DFT results

Experiment gives unstrained SnSb (Fm-3m) a volume of 28.79 Å³/atom (diffraction). With DFT-LDA, we obtain for rocksalt tin antimonide (uniaxially strained by -1% along [111]) a V/N of 27.5 Å^3/atom.

Calculations on Na2Si2Se5 [Cmcm] (-2.25% biaxial strain in the (100) plane) with PET-OMat-S+D3(BJ) (machine-learned potential) yield a V/N of 25.1 Å^3/atom.

With rigid-ion Morse (force field), we obtain for monoclinic O₁₂Si₃Sn₂Ti [P2, no. 3] (+1% biaxial strain parallel to (100)) a V/N of 16.6 Å^3/atom.

With PET-OMat-S (machine-learned potential), we obtain for orthorhombic MoN₂W [Imm2, no. 44] (+1.2% biaxial strain parallel to (001)) a V/N of 10.4 Å^3/atom.

Experiment gives LaTe (Fm-3m) a volume of 33.11 Å³/atom (diffraction). With r2SCAN meta-GGA, we obtain for rock-salt LaTe [Fm-3m] a V/N of 34.2 Å^3/atom.

Calculations on monoclinic BaCaMg₄P₄ [P2/m, no. 10] (+1% biaxial strain parallel to (100)) with r2SCAN meta-GGA yield a V/N of 23.7 Å^3/atom.

In experiments on unstrained TiS2 (P-3m1), the volume is 18.96 Å³/atom (diffraction). With DFT-LDA, we obtain for TiS2 [P-3m1] (+1.5% biaxial strain in the (0001) plane) a V/N of 17.8 Å^3/atom.

Calculations on monoclinic AuCl₄Ga [C2/m, no. 12] (at 3 GPa) with CHGNet 0.3.0+D3(BJ) (machine-learned potential) yield a V/N of 20.9 Å^3/atom.

With DFT (PBEsol), we obtain for orthorhombic GeSi₁₅ [Amm2, no. 38] a V/N of 20.3 Å^3/atom.

Calculations on InAl2N3 [Cmc21] (-2% biaxial strain in the (001) plane) with DFT (PBE) yield a V/N of 11.8 Å^3/atom.

In the lab, unstrained MnMoO4 (C2/m) shows a volume of 14.23 Å³/atom (diffraction). With PET-OMat-S (machine-learned potential), we obtain for MnMoO4 [Cmmm] (+1% biaxial strain in the (010) plane) (remark: doubtful: it relaxed to a cell whose proportions differ from the given one's by over 8%) a V/N of 11.0 Å^3/atom.

With PET-OMAD-S (machine-learned potential), we obtain for tetragonal N₈Si₅Zr [I4̄, no. 82] (+1.5% biaxial strain parallel to (001)) a V/N of 10.6 Å^3/atom.